First-principles data

cubic CdSe in F4̄3m (-0.8% biaxial strain in the (001) plane) was studied in PBEsol on HSE06 bands + SOC, where its directionally averaged electron mobility at 300 K equals 766.2 cm²/(V s), its mean mobility of electrons parallel to the strained plane at T = 300 K equals 767.8 cm²/(V s), its cross-plane electron mobility (normal to the strained plane, 300 K) equals 762.9 cm²/(V s), its directionally averaged hole mobility at 300 K equals 53.20 cm²/(V s), its hole mobility at 300 K averaged over directions in the strained plane equals 56.23 cm²/(V s) and its μh,⊥ (⊥ to strained plane, T = 300 K) equals 47.14 cm²/(V s). Experimentally, unstrained CdSe (zincblende, F-43m) has a hole mobility of 10 cm²/(V s) (intrinsic). Experimentally, unstrained CdSe (β, F-43m) has an electron mobility of 500 cm²/(V s) (single crystal, 300 K, largest measured, nearly pure).
Within PBEsol on HSE06 bands + SOC, rock-salt ZnO is found to have a directionally averaged electron mobility at 300 K of 409.8 cm²/(V s). In the lab, ZnO (wurtzite, P63mc) shows an electron mobility of 200 cm²/(V s) (bulk).
Within PBEsol on HSE06 bands + SOC, AlGa₂N₃ in I4̄m2 is found to have a directionally averaged electron mobility at 300 K of 1242 cm²/(V s), a μe,ab (300 K) of 1243 cm²/(V s), a μn (∥ c, T = 300 K) of 1240 cm²/(V s), a directionally averaged hole mobility at 300 K of 70.60 cm²/(V s), a basal-plane hole mobility at 300 K of 74.74 cm²/(V s) and a 300 K hole mobility along the crystallographic c axis of 62.30 cm²/(V s).
Within PBEsol on HSE06 bands + SOC, zinc-blende InP in F-43m is found to have a directionally averaged electron mobility at 300 K of 3702 cm²/(V s), a mean mobility of electrons parallel to the strained plane at T = 300 K of 3702 cm²/(V s), a cross-plane electron mobility (normal to the strained plane, 300 K) of 3702 cm²/(V s), a directionally averaged hole mobility at 300 K of 167.8 cm²/(V s), a hole mobility at 300 K averaged over directions in the strained plane of 167.8 cm²/(V s) and a μh,⊥ (⊥ to strained plane, T = 300 K) of 167.8 cm²/(V s). In the lab, it shows an electron mobility of 5400 cm²/(V s) (300 K, handbook's upper value for pure samples) and a hole mobility of 150 cm²/(V s) (295 K).
ZnGeN₂ in R3̄m (+1.2% biaxial strain in the (0001) plane) was studied in PBEsol on HSE06 bands + SOC, where its directionally averaged electron mobility at 300 K equals 186.7 cm²/(V s), its mean mobility of electrons parallel to the strained plane at T = 300 K equals 203.1 cm²/(V s), its cross-plane electron mobility (normal to the strained plane, 300 K) equals 153.8 cm²/(V s), its directionally averaged hole mobility at 300 K equals 61.02 cm²/(V s), its hole mobility at 300 K averaged over directions in the strained plane equals 49.78 cm²/(V s) and its μh,⊥ (⊥ to strained plane, T = 300 K) equals 83.52 cm²/(V s). Experiment gives ZnGeN2 (phase not stated) an electron mobility of 17 cm²/(V s) (highest obtained, unintentionally n-type, defective film on sapphire).
Within PBEsol on HSE06 bands + SOC, SiC in P3m1 (-0.75% biaxial strain in the (0001) plane) is found to have a directionally averaged electron mobility at 300 K of 757.0 cm²/(V s), a mean mobility of electrons parallel to the strained plane at T = 300 K of 611.8 cm²/(V s), a cross-plane electron mobility (normal to the strained plane, 300 K) of 1047 cm²/(V s), a directionally averaged hole mobility at 300 K of 116.6 cm²/(V s), a hole mobility at 300 K averaged over directions in the strained plane of 173.9 cm²/(V s) and a μh,⊥ (⊥ to strained plane, T = 300 K) of 2.082 cm²/(V s). As measured, SiC (4H, P63mc) has a hole mobility of 115 cm²/(V s) (298 K, undoped). As measured, unstrained SiC (4-layer polytype, P63mc) has an electron mobility of 900 cm²/(V s) (300 K, handbook's upper value for pure samples).
Within PBEsol on HSE06 bands + SOC, zinc-blende CdTe in F4̄3m is found to have a directionally averaged electron mobility at 300 K of 1287 cm²/(V s), a mean mobility of electrons parallel to the strained plane at T = 300 K of 1287 cm²/(V s), a cross-plane electron mobility (normal to the strained plane, 300 K) of 1287 cm²/(V s), a directionally averaged hole mobility at 300 K of 101.7 cm²/(V s), a hole mobility at 300 K averaged over directions in the strained plane of 101.7 cm²/(V s) and a μh,⊥ (⊥ to strained plane, T = 300 K) of 101.7 cm²/(V s). Experiment gives it an electron mobility of 1050 cm²/(V s) (295 K) and a hole mobility of 100 cm²/(V s) (zinc blende, approximate).
ScInN2 in P-4m2 was studied in PBEsol on HSE06 bands + SOC, where its directionally averaged electron mobility at 300 K equals 595.3 cm²/(V s), its μe,ab (300 K) equals 644.6 cm²/(V s), its μn (∥ c, T = 300 K) equals 496.7 cm²/(V s), its mean mobility of electrons parallel to the strained plane at T = 300 K equals 644.6 cm²/(V s), its cross-plane electron mobility (normal to the strained plane, 300 K) equals 496.7 cm²/(V s) and its directionally averaged hole mobility at 300 K equals 43.73 cm²/(V s).
Within PBEsol on HSE06 bands + SOC, O3-RhNaO₂ (+2% biaxial strain in the (11-20) plane) is found to have a directionally averaged electron mobility at 300 K of 41.88 cm²/(V s), a mean mobility of electrons parallel to the strained plane at T = 300 K of 45.25 cm²/(V s) and a cross-plane electron mobility (normal to the strained plane, 300 K) of 35.13 cm²/(V s).